| Formula | Space group | Case | Theory | Remark | Result | lab value |
|---|---|---|---|---|---|---|
| W3MoSe8 | Pmm2, No. 25 | neutral V(W) defect (site 3 of 3), 24-atom supercell | HSEsol | doubtful: the step to a band edge, which was taken from another method's bands, may not hold here | computed largest eigenvalue gap in the neighborhood of the Fermi level 0.355 eV; computed gap between the highest occupied and lowest unoccupied levels 0.015 eV | - |
| SnC | P63mc | - | HSE06+D3(BJ) | - | computed largest eigenvalue gap in the neighborhood of the Fermi level 1.692 eV; computed gap between the highest occupied and lowest unoccupied levels 1.692 eV | - |
| hexagonal Li3P | P63/mmc | Ge substituting for P, under +2% of biaxial strain in the (0001) plane, 5.56% Ge | HSE06+D3(BJ) | - | computed largest eigenvalue gap in the neighborhood of the Fermi level 0.492 eV; computed gap between the highest occupied and lowest unoccupied levels 0.406 eV; largest local spin magnetic moment μ_spin 0.227 Bohr magnetons | - |
| In2GaAlN4 | Pm, No. 6 | neutral In(Ga) defect, 32-atom supercell | HSE06@PBE | - | computed largest eigenvalue gap in the neighborhood of the Fermi level 1.946 eV; computed gap between the highest occupied and lowest unoccupied levels 1.946 eV | - |
| MoSSe | P-6m2, No. 187 | neutral V(Se) defect, 24-atom supercell | optB88-vdW | - | computed largest eigenvalue gap in the neighborhood of the Fermi level 0.317 eV; computed gap between the highest occupied and lowest unoccupied levels 0.317 eV | MoSSe (P3m1): band gap 1.96 eV (film, 1 layer, 13 K, scanning tunnelling spectroscopy) |
| LuScSi2O7 | C2, No. 5 | neutral V(Si) defect, 33-atom supercell | r2SCAN+rVV10 | - | computed largest eigenvalue gap in the neighborhood of the Fermi level 3.440 eV; computed gap between the highest occupied and lowest unoccupied levels 0.982 eV | - |
| SnPtS2Se2 | P3m1, No. 156 | - | HSE06@PBE | doubtful: the step to a band edge, which was taken from another method's bands, may not hold here | computed largest eigenvalue gap in the neighborhood of the Fermi level 0.895 eV; computed gap between the highest occupied and lowest unoccupied levels 0.895 eV | - |
| YSc4N5 | R-3m, No. 166 | neutral V(Sc) defect (site 2 of 2), 30-atom supercell | DFT (PBEsol) | doubtful: the moment doesn't fit the electron count, so bands are partly filled on this k-mesh | computed largest eigenvalue gap in the neighborhood of the Fermi level 0.435 eV; computed gap between the highest occupied and lowest unoccupied levels 0.000 eV | - |
| γ-GaSe | - | Br(Se) defect (site 2 of 2), 7.14% Br-doped, under -1.5% (0001) epitaxial strain | PBE+D3(BJ) | - | computed largest eigenvalue gap in the neighborhood of the Fermi level 1.089 eV; computed gap between the highest occupied and lowest unoccupied levels 0.000 eV | undoped GaSe (R3m): band gap 2.1 eV (Photoluminescence) |
| MgZnSe2 | P3m1 | - | HSEsol | - | computed largest eigenvalue gap in the neighborhood of the Fermi level 2.481 eV; computed gap between the highest occupied and lowest unoccupied levels 2.481 eV | - |
| In5P4Sb | Cm, No. 8 | neutral V(P) defect (site 1 of 4), 30-atom supercell | PBE+D3(BJ) | - | computed largest eigenvalue gap in the neighborhood of the Fermi level 0.255 eV; computed gap between the highest occupied and lowest unoccupied levels 0.000 eV | - |
| AlB3N4 | Pm, No. 6 | - | mBJ | - | computed largest eigenvalue gap in the neighborhood of the Fermi level 4.400 eV; computed gap between the highest occupied and lowest unoccupied levels 4.400 eV | - |
| Pb2AlNbO6 | P4/mmm, No. 123 | neutral V(Al) defect, 40-atom supercell | DFT (PBEsol) | - | computed largest eigenvalue gap in the neighborhood of the Fermi level 0.860 eV; computed gap between the highest occupied and lowest unoccupied levels 0.000 eV | - |
| In3Ga2Al3N8 | P3m1, No. 156 | neutral Al(Ga) defect (site 2 of 2), 48-atom supercell | HSE06@PBE | - | computed largest eigenvalue gap in the neighborhood of the Fermi level 1.476 eV; computed gap between the highest occupied and lowest unoccupied levels 1.476 eV | - |
| InGaAl2N4 | Pm | neutral Al vacancy (site 2 of 2), 32-atom cell | HSE06@PBE | - | computed largest eigenvalue gap in the neighborhood of the Fermi level 1.386 eV; computed gap between the highest occupied and lowest unoccupied levels 0.840 eV; cell spin magnetic moment 2.999 Bohr magnetons; largest local spin magnetic moment μ_spin 0.228 Bohr magnetons | - |
| 2H-WSe2 | P63/mmc | neutral Se interstitial, 24-atom cell | DFT (PBEsol) | - | computed largest eigenvalue gap in the neighborhood of the Fermi level 0.426 eV; computed gap between the highest occupied and lowest unoccupied levels 0.426 eV | undoped WSe2 (2H, P63/mmc): band gap 1.2 eV |
| WMoO6 | P4/n | - | HSE06@PBE | - | computed largest eigenvalue gap in the neighborhood of the Fermi level 2.454 eV; computed gap between the highest occupied and lowest unoccupied levels 2.454 eV | - |
| rhombohedral AlF3 | - | Si(Al) defect, 1 of 8 replaced | DFT (PBEsol) | - | computed largest eigenvalue gap in the neighborhood of the Fermi level 5.651 eV; computed gap between the highest occupied and lowest unoccupied levels 0.116 eV | undoped AlF3 (R-3c): band gap 11.0 eV (approximate value) |
| ScSi2NbO8 | I-4m2 | Ta substituting for Nb, 1 in 4 | DFT (PBEsol) | - | computed largest eigenvalue gap in the neighborhood of the Fermi level 2.969 eV; computed gap between the highest occupied and lowest unoccupied levels 2.969 eV | - |
| CsKMnH6 | F-43m, No. 216 | - | DFT (PBE) | - | computed largest eigenvalue gap in the neighborhood of the Fermi level 2.559 eV; computed gap between the highest occupied and lowest unoccupied levels 2.559 eV | - |
| Cd2GaTaP4 | Pmm2 | neutral Ga-on-Ta antisite, 32-atom cell | RPBE | - | computed largest eigenvalue gap in the neighborhood of the Fermi level 0.401 eV; computed gap between the highest occupied and lowest unoccupied levels 0.000 eV | - |
| α-quartz SiO2 | P3_221, No. 154 | N(O) defect, 1 of 18 replaced | DFT (LDA) | - | computed largest eigenvalue gap in the neighborhood of the Fermi level 4.213 eV; computed gap between the highest occupied and lowest unoccupied levels 0.433 eV | undoped SiO2 (quartz, P3121): band gap 9.0 eV (approximate) |
| MgCdIn4O8 | F-43m, No. 216 | neutral V(O) defect (next to 3 In and 1 Mg), 28-atom supercell | HSE03 | - | computed largest eigenvalue gap in the neighborhood of the Fermi level 1.125 eV; computed gap between the highest occupied and lowest unoccupied levels 1.125 eV | - |
| B1 RbBr | - | S(Br) defect, 25% S doping | HSE06+D3(BJ) | doubtful: the run may have ended in a false, metastable or unconverged electronic or spin state | computed largest eigenvalue gap in the neighborhood of the Fermi level 3.863 eV; computed gap between the highest occupied and lowest unoccupied levels 0.000 eV; largest local spin magnetic moment μ_spin 0.567 Bohr magnetons | undoped RbBr (Fm-3m): band gap 7.2 eV |